First-principles data

Boltzmann equation in r²SCAN run on chalcopyrite BeSiAs2 finished: Wigner coherence term as a fraction of the total lattice thermal conductivity at room temperature (r2SCAN, Boltzmann transport) = 0.34 %, max/min LTC anisotropy at room temperature (DFT-r2SCAN + BTE) = 1.01, minimum over directions of the lattice thermal conductivity κ_l at room temperature from r2SCAN Boltzmann transport = 123.64 W/(m K), mean relative phonon linewidth at room temperature (BTE, r2SCAN) = 0.21 %, r2SCAN direction-averaged lattice thermal conductivity κ_L at room temperature = 124.0 W/(m K)
Boltzmann equation in r²SCAN run on CdZn4Se4S in Imm2 finished: Wigner coherence term as a fraction of the total lattice thermal conductivity at room temperature (r2SCAN, Boltzmann transport) = 1.92 %, max/min LTC anisotropy at room temperature (DFT-r2SCAN + BTE) = 1.34, minimum over directions of the lattice thermal conductivity κ_l at room temperature from r2SCAN Boltzmann transport = 8.23 W/(m K), mean relative phonon linewidth at room temperature (BTE, r2SCAN) = 1.17 %, r2SCAN direction-averaged lattice thermal conductivity κ_L at room temperature = 9.54 W/(m K)
r²SCAN run on ScNi4P3 in Pnma, wavelength: 633, thickness: 10 finished: smallest eigenvalue of the plasma frequency tensor = 1.79 eV, intermediate-to-maximum principal plasma frequency ratio = 0.67, 633 nm reflectivity = 52 %, −ε′/ε″ (633 nm) = 0.03, CIE L* = 76, red–green coordinate a* = 0.00
r²SCAN run on Cu2MnAlSe4 (101) in I-4 finished: surface energy per unit area = 0.52 J/m^2
r²SCAN run on AgZn3InS5 (012) in P1 finished: surface energy per unit area = 0.45 J/m^2
r²SCAN run on Bi6TiO8(PO4)2 in C2 finished: high-frequency dielectric constant ε_∞ (r2SCAN) = 4.80
Boltzmann equation in r²SCAN+U run on Cu3CdO4 in Pm-3n finished: mean relative phonon linewidth at room temperature (r2SCAN+U) = 2.7 %
r²SCAN run on Hf3ZnSi3 in C2/m, (113) surface finished: surface energy per unit area = 1.53 J/m^2
r²SCAN run on Sr3TiNb4O15 in Pc finished: net magnetization = 0.00 Bohr magnetons per atom
HSE06, on the structure from r²SCAN, of the electrons alone, at long wavelengths run on Sc2Ti2O7 in C2/m finished: birefringence Δn calculated with HSE06 = 0.090, HSE06 refractive index = 1.988
r²SCAN+rVV10 run on SrIn2Bi2 in P63/mmc finished: E_f = -0.47 eV atom⁻¹
r²SCAN+rVV10 run on LiSn (331) in Fd-3m finished: surface energy per unit area = 0.21 J/m^2
r²SCAN run on DyVO3 in Pnma (remark: 4f moments left out; the magnetic order is undecided) finished: maximum atomic magnetic moment μ_max = 1.50 μB [lab value: ordered moment = 7.8 μB (single crystal, for Dy, 6 K, single-crystal neutron diffraction)]
r²SCAN run on Y2Ge5 in Pmmn, (113) surface finished: surface energy per unit area = 0.93 J/m^2
a fit to the RPA's screening (on r²SCAN's bands) run on Cu3ScSe3 in R-3 finished: inverse screening length = 1.29 Å⁻¹
r²SCAN run on SrGe2 (112) in I41/amd finished: surface energy per unit area = 0.51 J/m^2